Calculated properties

At the HSE06 level, Pb$_4$N$_2$HBr in R-3m (remark: doubtful: it includes the strain energy of another functional's geometry) shows a formation energy of 0.36 eV per atom.
According to PBEsol, BaSr$_2$O$_3$ in Immm (Imm2 configuration) has an energy relative to the Immm ordering of 0.000 meV per atom.
At the LDA level, La$_5$Ag$_4$Sn in P4/mmm (applied [110]–[001] shear of +1.12%) shows an electronic DOS in a window of about ±0.2 eV centered on the Fermi energy of 1.086 states/eV per atom.
According to PBEsol, WPd$_2$NiGe$_2$ in P-4m2 (3 GPa) has an electronic DOS in a window of about ±0.2 eV centered on the Fermi energy of 1.017 states/eV per atom.
At the mBJ level, KAlTe$_2$ in P4$_2$/m ((001) in-plane biaxial strain of +3%) shows a CBM effective mass of 1.26 m_0.
At the HSE06 level, Mg$_2$GdPd in I4/mmm shows an electronic DOS in a window of about ±0.4 eV centered on the Fermi energy of 0.416 states/eV per atom, a modulus of rigidity (Hill average) of 7.67 GPa, a Hill-averaged Young's modulus of 22.06 GPa, a maximum zone-centre vibrational frequency of the computational cell of 257.4 cm⁻¹, a maximum atom-resolved spin moment of 7.443 μ_B and a VRH Poisson's ratio of 0.438.
At the LDA level, YMnFeGe$_2$ in I-4m2 ((001) in-plane biaxial strain of +0.75%) shows a strain energy of 1.123 meV per atom and a mean biaxial stress (tension positive) of 1.635 GPa.
According to HSE06, Ag$_3$CuS$_2$ in I4$_1$/a (+1.6% equibiaxial strain in (001), other strain components zero) has a calculated minimum vertical band gap of 2.045 eV and a 50th-percentile optical transition energy of 5.001 eV. As measured, unstrained Ag3CuS2 (jalpaite, I41/amd) has an optical gap of 1.05 eV (optical reflectance).
According to r2SCAN, Cu2ZnSnS3Se in Cc has a cell parameter a of 10.93 angstrom, a lattice constant b of 7.810 angstrom, a length of lattice vector c of 7.783 angstrom, a volumetric mass density of 4.862 g/cm^3, a mean nearest-neighbour distance of 2.318 angstrom and a cell angle beta (conventional cell) of 90.09 deg.
At the r2SCAN level, monoclinic ZnWO$_4$ shows a calculated minimum vertical band gap of 3.353 eV.
According to rVV10, PdWS$_2$Se$_2$ in C2/m has a lowest optical phonon frequency at Γ (imaginary shown as negative) of -56.57 cm⁻¹.
At the MACE-MPA-0 (machine-learned potential) level, Chevrel-phase NpMo$_6$Se$_8$ in R-3 shows a volume of 20.7 Å³ per atom.
At the PET-OMat-S (machine-learned potential) level, Cd$_3$BeS$_2$Te$_2$ in Pm ((001) in-plane biaxial strain of -1.5%) shows a volume of 27.0 Å³ per atom.
According to r2SCAN, Na$_2$AgTlF$_6$ in R3 has a CBM effective mass of 0.62 m_0.
According to rVV10, C$_4$H$_6$N$_4$O$_3$S$_2$ in P-1 (2 GPa) (remark: doubtful: the cell isn't fully relaxed) has a volume of 9.6 Å³ per atom. Experimentally, C4H6N4O3S2 (P-1) at ambient pressure has a volume of 10.81 Å³/atom (100 K, diffraction).
According to PBEsol, HfNi$_4$Hg in F-43m has a volume of 13.0 Å³ per atom.
According to PBEsol, Ba$_6$MoWO$_{12}$ in R-3 ((10-10) in-plane biaxial strain of -1%) (remark: doubtful) has a CBM effective mass of 1.57 m_0.
According to SevenNet-l3i5 (machine-learned potential), Pd$_2$Si in P6$_3$/mmc has a volume of 14.5 Å³ per atom. Experiment gives Pd2Si (P-62m) a volume of 13.94 Å³/atom (diffraction).
At the PBEsol level, PtCo$_2$CuRuAl$_5$ in Cm (uniaxial strain ∥ [010]: -3%) shows a volume of 13.6 Å³ per atom.
At the PBEsol level, PbCuF$_4$ in C2/m (remark: without LO-TO splitting) shows a highest phonon wavenumber at q = 0 (without LO–TO splitting) of 465 cm⁻¹.
At the r2SCAN level, Hf$_8$NiAu$_3$ in P4/mmm shows a volume of 19.5 Å³ per atom.
At the LDA level, Cu$_2$In$_2$O$_2$SSe in P4mm shows a volume of 14.8 Å³ per atom.
According to r2SCAN, HfTi2Cr2N5 in R3m has a formation energy of -1.45 eV per atom.
At the PBEsol level, monoclinic InGaAl₄N₂As₄ in C2/m shows a formation energy of -0.22 eV per atom.